Calculated properties

Within DFT (PBEsol), PbPo (space group F$\bar{4}$3m, no. 216) is found to have a volume of 49.3 Å³ per atom. Experimentally, PbPo (Fm-3m) has a volume of 35.77 Å³/atom (diffraction). AgInTe$_2$O$_8$ (space group C2/m, no. 12) ((001) in-plane biaxial strain of +3%) was studied in HSE06 hybrid DFT, where its volume equals 18.1 Å³ per atom. InAl$_3$P$_3$N (space group P3m1, no. 156) was studied in GFN1-xTB (tight binding), where its volume equals 20.6 Å³ per atom. Within DFT (PBEsol), PtNiGe$_2$ (space group Pmc2$_1$, no. 26) is found to have a volume of 14.6 Å³ per atom. Within HSE06 hybrid DFT, YCo$_2$NiB (space group P4/mmm, no. 123) (remark: doubtful: a missing or small moment may come from starting with too little spin, or none) is found to have a volume of 12.0 Å³ per atom. Within optB88-vdW, Na2O (space group Pnma) is found to have a volume of 13.4 Å³ per atom. In experiments on Na2O (Fm-3m), the volume is 14.25 Å³/atom (diffraction). Sr$_2$Au$_4$ZnAgAl$_4$ (space group C2/m, no. 12) was studied in DFT (PBEsol), where its volume equals 20.5 Å³ per atom. Within r²SCAN+rVV10, WPtNi$_2$ (space group I$\bar{4}$m2, no. 119) is found to have a volume of 12.7 Å³ per atom. LiCa2NS (space group P4/mmm) was studied in PET-OMat-S (machine-learned potential), where its volume equals 17.8 Å³ per atom. Within ωB97X, CdZn$_2$O$_3$ (space group P3m1, no. 156) is found to have a volume of 13.6 Å³ per atom. Cs$_2$NaInBr$_5$Cl (space group I4mm, no. 107) was studied in r2SCAN meta-GGA, where its volume equals 34.0 Å³ per atom. Within MEAM (force field), L12 TiPd$_3$ (uniaxially strained by +1.5% along [111]) is found to have a volume of 15.0 Å³ per atom. Experimentally, unstrained TiPd3 (Pm-3m) has a volume of 13.94 Å³/atom (diffraction). Within DFT (PBEsol), chalcopyrite CuAlTe$_2$ (under 0.5 GPa) is found to have a volume of 26.6 Å³ per atom. Within DFT (PBEsol), Ti$_2$ZnN (space group P6$_3$/mmc, no. 194) ((0001) in-plane biaxial strain of +2%) is found to have a volume of 13.1 Å³ per atom. Within r²SCAN+SOC, ScLaAgCu (space group F$\bar{4}$3m, no. 216) is found to have a volume of 22.6 Å³ per atom. SrTaNO$_2$ (space group Ima2, no. 46) was studied in DFT (PBEsol), where its volume equals 12.9 Å³ per atom.